Simulation summary

Q: What does r2SCAN+rVV10 give for NiPdIn2 (space group No. 25) (ε_biax = +1% in the (001) plane)?
A: The volume is 16 Å³ per atom.

Q: What does r2SCAN+rVV10 give for MoSn2S2Se4 (space group No. 156) (at p = 6 GPa)?
A: The lattice constant a is 3.568 Å, the lattice constant c is 16.91 Å, the density is 6.353 g/cm³, the mean distance to the nearest neighbour is 2.567 Å, the shortest distance from Sn to its first shell of neighbours is 2.539 Å and the longest distance from Sn to its first shell of neighbours is 2.630 Å.

Task: estimate the r2SCAN result for Sc3UCo6Ge2 (space group No. 156) (ε_biax = +2% in the (0001) plane).
Answer: strain normal to the (0001) plane -1.476 %

As measured, VPt3 (I4/mmm) has a formation enthalpy of -110 kJ/mol (direct synthesis calorimetry at 1473 K).
Q: What does PBEsol give for TiAl3-type VPt3 (ferromagnetic configuration)?
A: The formation energy is -0.5 eV per atom.

When unstrained Zn3P2O8 (C2/c) is measured, the volume is 12.80 Å³/atom (diffraction).
Q: What does PBEsol give for Zn3P2O8 (space group No. 2) (uniaxially strained by -2.25% along [010])?
A: The volume is 11 Å³ per atom.

Task: estimate the PBEsol result for TlPbBr3 (space group No. 167).
Answer: electron effective mass 0.69 electron masses

Measurements on unstrained Ti (P63/mmc) find a volume of 17.66 Å³/atom (diffraction).
Q: What does rMS-RPBEl give for titanium (Ti) (space group No. 191) (uniaxially strained by +0.5% along [0001])?
A: The volume is 17 Å³ per atom.

Experiment gives Ni3P (I-4) a band gap of 0 eV (a metal, no gap).
Task: estimate the PBEsol result for trinickel phosphide (Ni3P) (space group No. 182).
Answer: calculated band gap 0.0 eV

Q: What does PBEsol give for germanium carbide (GeC) (space group No. 160) (in the SiC lattice)?
A: The electron effective mass is 0.45 electron masses.

Q: What does MACE-MPA-0 (machine-learned potential) give for Zr3Ge4 (space group No. 63)?
A: The formation energy is -0.7 eV per atom.

Task: estimate the HSE06 result for ruthenium monophosphide (RuP) (space group No. 71).
Answer: calculated band gap 0.0 eV

Task: estimate the MS2 result for In3Ga2P2As3 (space group No. 44) (ε_biax = -3.6% in the (010) plane).
Answer: calculated smallest direct gap 0.491 eV